| Compound | Space group | System | Method | Remark | Result | experiment |
|---|---|---|---|---|---|---|
| AgCu2Ga | P4/mmm | +1% isotropic strain within the (001) plane | DFT-PBEsol | - | DOS near EF (about ±0.2 eV) 0.270 states/eV per atom; Fermi velocity averaged over the Fermi surface 10.59 10⁵ m/s; mean in-plane normal stress in the tension-positive convention 0.460 GPa | - |
| MnP | P63/mmc | - | DFT-r2SCAN | not the ground state | DOS near EF (about ±0.2 eV) 0.536 states/eV per atom; Fermi velocity averaged over the Fermi surface 3.642 10⁵ m/s; spin polarization near EF -39.35 %; largest local spin magnetic moment μ_spin 2.427 μ_B | MnP (Pnma): ordered moment = 1.3 μB (for Mn) |
| Pt2SSe3 | Cm | -0.8% isotropic strain within the (100) plane | DFT (LDA) | doubtful | DOS near EF (about ±0.2 eV) 0.208 states/eV per atom | - |
| HfNbCN | P3m1 | on the lattice of TaNbCN | WC | - | DOS near EF (about ±0.2 eV) 0.639 states/eV per atom; Fermi velocity averaged over the Fermi surface 3.094 10⁵ m/s | - |
| Ba2BiNbO6 | P4/mmm | at 8 GPa | DFT-PBE | - | DOS near EF (about ±0.2 eV) 0.137 states/eV per atom | - |
| W2MoTaN4 | P3m1 | - | DFT-PBEsol | - | DOS near EF (about ±0.2 eV) 0.324 states/eV per atom | - |
| NiAl7 | C2/m | - | DFT-PBEsol | doubtful: the k-mesh, or the interpolation on it, may be too coarse | DOS near EF (about ±0.2 eV) 0.408 states/eV per atom | - |
| Ge3C | P-4m2 | - | DFT-PBEsol | doubtful | DOS near EF (about ±0.2 eV) 0.104 states/eV per atom | - |
| Rh2Sb | Fm-3m | - | DFT (LDA) | - | DOS near EF (about ±0.2 eV) 0.402 states/eV per atom; Fermi velocity averaged over the Fermi surface 7.219 10⁵ m/s | - |
| TiMoN2 | P63/mmc | at 12 GPa | DFT-PBEsol | - | DOS near EF (about ±0.2 eV) 0.578 states/eV per atom | - |
| LaGa2 | P6/mmm | fixed LaCu2 cell | DFT-PBEsol | - | DOS near EF (about ±0.2 eV) 0.560 states/eV per atom; Fermi velocity averaged over the Fermi surface 4.563 10⁵ m/s; ħω_p (directional average) 4.218 eV; ab-plane unscreened plasma frequency 3.892 eV; intraband plasma energy for polarisation parallel to the c axis 4.804 eV; bulk resistivity × MFP, directional mean 14.70 10⁻¹⁶ Ω m² | - |
| SnWS2Te2 | P3m1 | - | DFT-PBEsol | - | DOS near EF (about ±0.2 eV) 0.555 states/eV per atom | - |
| NaCu2 | Fd-3m | - | DFT (LDA) | - | DOS near EF (about ±0.2 eV) 0.263 states/eV per atom; VRH shear modulus G 44.85 GPa; Young's modulus (Voigt–Reuss–Hill average) 114.2 GPa; stiffness matrix element C11 135.4 GPa; stiffness matrix element C12 58.49 GPa; stiffness matrix element C44 49.71 GPa | - |
| Ba2ZrOsO6 | Fm-3m | pressure: 1.5 GPa | DFT-PBE | - | DOS near EF (about ±0.2 eV) 0.245 states/eV per atom; largest local spin magnetic moment μ_spin 1.292 μ_B | - |
| B3 TiN | - | - | r²SCAN+rVV10 | - | DOS near EF (about ±0.2 eV) 0.380 states/eV per atom; Fermi velocity averaged over the Fermi surface 5.621 10⁵ m/s | - |
| Sn5Si3 | P1 | -2.4% isotropic strain within the (001) plane | revTPSS | - | DOS near EF (about ±0.2 eV) 0.265 states/eV per atom; strain-induced change in total energy 8.902 meV/atom; mean in-plane normal stress in the tension-positive convention -2.306 GPa | - |
| Mo3Fe3Ga2C2 | P-4m2 | - | DFT-r2SCAN | - | DOS near EF (about ±0.2 eV) 0.687 states/eV per atom; spin polarization near EF -26.47 %; largest local spin magnetic moment μ_spin 2.385 μ_B | - |
| GeSi4C5 | Cm | +4.5% biaxial strain in the (100) plane, other dimensions held | DFT-PBEsol | - | DOS near EF (about ±0.2 eV) 0.124 states/eV per atom; strain-induced change in total energy 46.56 meV/atom; mean in-plane normal stress in the tension-positive convention 13.80 GPa | - |
| AgCuSe | P4/nmm | - | LDA (VWN) | doubtful | DOS near EF (about ±0.2 eV) 0.108 states/eV per atom | - |
| HgCoO2 | R3m | - | DFT (LDA) | not the ground state | DOS near EF (about ±0.2 eV) 0.685 states/eV per atom; Fermi velocity averaged over the Fermi surface 1.792 10⁵ m/s; spin polarization near EF -12.11 %; largest local spin magnetic moment μ_spin 0.328 μ_B | - |
| WReSe2Te2 | P3m1 | - | MS2 | - | DOS near EF (about ±0.2 eV) 0.616 states/eV per atom | - |
| Cr3B4 | Immm | -1% isotropic strain within the (001) plane | DFT-PBE | - | DOS near EF (about ±0.2 eV) 0.637 states/eV per atom; strain-induced change in total energy 3.219 meV/atom; mean in-plane normal stress in the tension-positive convention -6.589 GPa | - |
| Hf2ZrTiSi4 | Pm | - | SCAN | - | DOS near EF (about ±0.2 eV) 0.246 states/eV per atom | - |
| BaGa2H2 | P-3m1 | - | LAK | - | DOS near EF (about ±0.2 eV) 0.038 states/eV per atom | - |